{"formula": "Al2GaAg", "sg": "R-3m", "xc": "DFT (r2SCAN)", "magnetization M [μB/atom]": 0.0}
{"formula": "ordered MgSe0.5S0.5", "sg": "R-3m", "xc": "DD-RSH-CAM with spin-orbit coupling", "theoretical bandgap [eV]": 3.3}
{"formula": "Pd3Mn2", "sg": "I4/mmm", "xc": "DFT (r2SCAN)", "formation energy from the elements [eV per atom]": -0.5}
{"formula": "ScGaO3", "sg": "P63cm", "xc": "DFT (r2SCAN)", "clamped-ion permittivity ε_∞ computed with the r2SCAN functional": 4.17}
{"formula": "Fe2La2Si2C", "sg": "C2/m", "xc": "DFT (r2SCAN)", "modulus of rigidity (G) [GPa]": 51, "modulus of elasticity in tension [GPa]": 126}
{"formula": "Er2Ti2O7", "sg": "Fd-3m", "case": "(110) surface", "xc": "DFT (r2SCAN)", "surface formation energy [J/m2]": 1.4}
{"formula": "Ru47Co16Ge", "sg": "Cm", "xc": "DFT (r2SCAN)", "remark": "the magnetic order is undecided", "highest magnetic moment on any atom [μB]": 1.38, "μ_0M [T]": 0.00, "absolute DOS spin polarization at E_F [%]": 0.00}
{"formula": "Hf2MnIr", "sg": "Fm-3m", "xc": "DFT (r2SCAN)", "modulus of rigidity (G) [GPa]": 104, "modulus of elasticity in tension [GPa]": 265}
{"formula": "CdCa3Se4", "sg": "P-43m", "xc": "r2SCAN+rVV10", "theoretical bandgap [eV]": 2.6}
{"formula": "V2Te2O9", "sg": "Fdd2", "xc": "hybrid DFT (HSE06)", "theoretical bandgap [eV]": 3.6, "measured": "optical gap = 2.0 eV (roughly, from the cutoff near 620 nm, at an unstated temperature, by optical transmission, on a single crystal)"}
{"formula": "ZnLa2Sb4", "sg": "P-4m2", "xc": "r2SCAN+rVV10", "formation energy from the elements [eV per atom]": -0.9}
{"formula": "Sr3WO6", "sg": "P21/c", "xc": "a fit to the RPA's screening (on r2SCAN's bands)", "range-separation parameter μ [Å⁻¹]": 1.39}
{"formula": "La3Mg7Ga4", "sg": "C2/m", "case": "(112) surface", "xc": "RPBE", "DFT (RPBE) adsorption energy for Cl* [eV]": -2.381}
{"formula": "Bi2MoO6", "sg": "Pca21", "case": "Cr on Bi's site", "xc": "r2SCAN, against HSE06's band edges", "donor ionisation energy (E_C − E_D) [eV]": 1.48, "min(E_T − E_V, E_C − E_T) for the deepest defect level [eV]": 1.48}
{"formula": "InSiSe3", "sg": "P-31m", "xc": "HSE06 with spin-orbit coupling", "theoretical bandgap [eV]": 1.7}
{"formula": "La3SbSe2", "sg": "Immm", "xc": "r2SCAN+rVV10", "magnetization M [μB/atom]": 0.0}
{"formula": "Cu24Ta7NbSe32", "sg": "P-43m", "xc": "r2SCANh", "formation energy from the elements [eV per atom]": -0.7}
{"formula": "CdI2-type HfSe2", "xc": "G0W0@r2SCAN (with r2SCAN's spin-orbit coupling added)", "smallest direct bandgap in single-shot GW (G₀W₀) with spin–orbit effects [eV]": 2.35, "theoretical energy of the minimum direct gap above E_g in G₀W₀ with SO coupling [eV]": 0.96}
{"formula": "CdCa2As2 (130) surface", "sg": "Cmc21", "xc": "RPBE", "RPBE E_ads(CO2, molecular) [eV]": -0.85}
{"formula": "ThOTe", "sg": "P4/nmm", "xc": "hybrid DFT (HSE06)", "theoretical min. direct gap [eV]": 1.42, "measured": "optical gap = 1.45 eV (at an unstated temperature, by optical absorption, on a single crystal)"}
{"formula": "ZrUN2", "sg": "R-3m", "xc": "r2SCAN+rVV10", "formation energy from the elements [eV per atom]": -1.8}
{"formula": "rock-salt ScSe (100) surface", "xc": "r2SCAN+rVV10", "surface formation energy [J/m2]": 0.6}
{"formula": "Cr3TeI7", "sg": "P3m1", "xc": "hybrid DFT (HSE06)", "theoretical min. direct gap [eV]": 1.65}
{"formula": "Ga2Sr3O6", "sg": "R-3c", "xc": "r2SCAN+U", "bulk elastic modulus [GPa]": 98}
{"formula": "CuGeAsSe", "sg": "Pmn21", "xc": "DFT (r2SCAN)", "modulus of rigidity (G) [GPa]": 35, "modulus of elasticity in tension [GPa]": 90}
{"formula": "In16Zn7AgO32", "sg": "P-43m", "xc": "r2SCANh", "calculated density [g cm⁻³]": 6.79, "E_compound − E_competing phases [meV per atom]": 55}
{"formula": "AgPtPS2", "sg": "Cmc21", "xc": "a calculation of effective masses (r2SCAN on HSE06's structure, without spin-orbit coupling)", "splitting between the top two valence bands at the VBM [eV]": 0.70}
{"formula": "PtTi2", "sg": "I4/mmm", "xc": "DFT (r2SCAN)", "theoretical bandgap [eV]": 0.0}
{"formula": "AlGeSe", "sg": "R-3m", "xc": "hybrid DFT (HSE06)", "theoretical min. direct gap [eV]": 1.41}
{"formula": "Zn2Si2As3P", "sg": "C2", "xc": "r2SCAN+rVV10", "calculated density [g cm⁻³]": 4.46, "E_compound − E_competing phases [meV per atom]": 3, "atomization energy per atom [eV per atom]": 3.51}
{"formula": "NaCa2GeO4F", "sg": "Pnma", "xc": "hybrid DFT (HSE06)", "formation energy from the elements [eV per atom]": -2.7}
{"formula": "HfZr5C5", "sg": "Cm", "case": "(10-1) surface", "xc": "DFT (r2SCAN)", "surface formation energy [J/m2]": 1.9}